r²SCAN gives B3P2N (No. 36) a V/N of 9.7 Å³/atom. PBE+U predicts that Mg2NiRhO5 (No. 9) has a V/N of 11.1 Å³/atom. LDA gives HfZrNb2O8 (I-4) a V/N of 10.4 Å³/atom. r²SCAN predicts that Hf5ZrN6 (P-6m2) (at 8 GPa) has a V/N of 11.3 Å³/atom. PBE predicts that simple cubic Bi has a V/N of 35.0 Å³/atom. When Bi (R-3m) is measured, the volume is 35.38 Å³/atom (diffraction). rev-vdW-DF2 predicts that ScBN2 (No. 59) has a V/N of 9.6 Å³/atom. SevenNet-0+D3(BJ) (machine-learned potential) gives Cd2HgS2Se (No. 156) (at 1.5 gigapascals) a V/N of 26.0 Å³/atom. GFN1-xTB (tight binding) gives SnGeSi6 (Amm2) (+1.6% uniaxial strain along [010]) a V/N of 23.5 Å³/atom.